beta-Sn3N4 in P63/m, C substituting for N (site 2 of 2), 1 in 16 by PBE -> substitution energy 2.39 eV
mercury zinc selenide Hg4ZnSe5 in #160, (11-20) surface plane, 8.5 Å slab by RPBE -> electron affinity (EA) 4.05 eV
tin silicide SnSi3 in #12, (110) surface plane, H-terminated 11.6 Å slab by PBE -> ionization energy 4.69 eV
Rb2BrI in #123, (110) surface plane, 7.1 Å slab by HSE06@PBE -> calculated minimum direct band gap 5.066 eV
hafnium zirconium nitride HfZrN in #65, (100) surface plane, 7.5 Å slab by r2SCAN -> surface energy σ 2.25 J/m^2
hafnium tantalum selenide HfTaSe4 in #10, two-dimensional crystal, layer count 1 by LDA (remark: doubtful: it includes the strain energy of another functional's geometry) -> formation enthalpy -0.98 eV atom⁻¹
Pb2TeS in #123, (110) surface plane, 12.6 Å slab by vdW-DF-cx -> ionization energy 4.68 eV
HfZrS2Se2 in P3m1, As substituting for S (next to 3 Hf), 1 in 8 by PBE+D3(BJ) -> cell length a 3.671 angstrom, c-axis lattice parameter 11.74 angstrom, ⟨d⟩ from the doped site to its 3 NNs 2.651 angstrom, ΔV/V (per-atom volumes) -0.897 %
hexagonal gallium(III) phosphide by revPBE -> formation enthalpy -0.41 eV atom⁻¹; vs observed: GaP (sphalerite, F-43m): formation enthalpy -24.4 kcal/mol, or -0.529 eV/atom (298 K, dissociation pressure)
ScSnSbTe4 in R3m by rev-vdW-DF2 (remark: doubtful) -> CBM effective mass 0.25 m_0
molybdenum phosphide in #194, neutral V(Mo) (site 2 of 2), 32-atom cell, Mo-rich growth conditions by PBEsol -> formation energy E_f 1.75 eV
hafnium tin sulfide HfSnS4 in #74 by r2SCAN -> cell volume per atom 23.5 Å3/atom
α-molybdenum disilicide in #139 by PET-OMat-S (machine-learned potential) -> cell volume per atom 13.6 Å3/atom; vs observed: volume 13.42 Å³/atom (diffraction)
rutile titania, (110) surface plane, 9.7 Å slab by PBE (remark: doubtful: it includes the strain energy of another functional's geometry) -> surface energy σ 0.69 J/m^2; vs observed: TiO2 (rutile, P42/mnm): mean surface energy 2.2 J/m² (surface enthalpy)
AuCu3OS in R3m, (11-20) surface, 13.1 Å film by HSE06 -> electron affinity (EA) 3.78 eV
lithium carbide LiC in #71 by LDA -> average ε∞ 3.324, directionally averaged long-wavelength refractive index 1.823
PdSeS in #29, (100) surface plane, 5.8 Å slab by WC -> calculated minimum direct band gap 0.854 eV; vs observed: bulk PdSeS (alloy, Pbca): band gap 0.65 eV
hafnium tin oxide HfSnO4 in #109, neutral Hf(Sn), vs. pure elements, 24 atoms/cell by r2SCAN (remark: doubtful) -> formation energy E_f -6.12 eV
ZnSiP2 in P3m1, (11-20) surface, 3.7 Å film by PBEsol -> surface energy σ 0.54 J/m^2
Al4P3Sb in #38, neutral Sb(Al) (next to 2 P and 2 Sb), supercell of 32 atoms by PBE -> calculated electronic gap between occupied and empty levels 0.000 eV
BaMn2Sb2 in I4/mmm by PBE (remark: not the ground state) -> average DOS within approximately ±0.2 eV of the Fermi level 0.868 states/eV per atom, degree of spin polarisation around EF -37.93 %, highest spin moment of any atom 3.284 Bohr magnetons; vs observed: ordered moment 3.83 μB (tetragonal ThCr2Si2-type, single crystal, for Mn, 6 K, single-crystal neutron diffraction)
lead tin oxide PbSn3O8 in #65, neutral V(O) (site 2 of 3), supercell of 24 atoms by PBEsol -> calculated largest energy gap near the Fermi level 1.114 eV, calculated electronic gap between occupied and empty levels 1.114 eV
ZrNCl in R-3m, sheet, 2 layers by PBE+D3(BJ) -> calculated band gap Eg 1.84 eV; vs observed: bulk ZrNCl (R-3m): band gap 2.5 eV
Cs2KTeH in P4/mmm by LDA (VWN) (remark: doubtful: it includes the strain energy of another functional's geometry) -> alloy formation enthalpy from the Pm-3m parent compounds K3TeH and Cs3TeH 34.83 meV/atom
titanium palladium silicide TiPdSi2 in #11, (010) surface plane, 7.0 Å slab by PBE -> average DOS within approximately ±0.2 eV of the Fermi level 0.597 states/eV per atom
lead cadmium telluride Pb3CdTe4 in #12, (100) surface plane, 21.9 Å slab by PBEsol -> ionization energy 4.19 eV
Ga3Al2As4P in #8 by LDA -> formation enthalpy -0.39 eV atom⁻¹
ruthenium iridium nickel silicide RuIr2NiSi8 in #65 by optB88-vdW -> average DOS within approximately ±0.4 eV of the Fermi level 0.362 states/eV per atom
GeSi9 in I-4, neutral Si-on-Ge antisite, 40-atom cell by r2SCAN -> average outward relaxation of the first-neighbor shell around the defect -0.036 angstrom, largest displacement of a host atom 0.036 angstrom
In5PAsSb3 in #160, (11-20) surface plane, 6.7 Å slab by PBEsol -> electron affinity (EA) 4.52 eV
Rb3BrI2 in #123, (110) surface plane, 9.1 Å slab by HSE06@PBE -> ionization energy 5.71 eV
protactinium antimonide Pa3Sb4 in #220, Hf(Pa), 1 out of 12 by PET-OMat-S (machine-learned potential) -> substitution energy 0.54 eV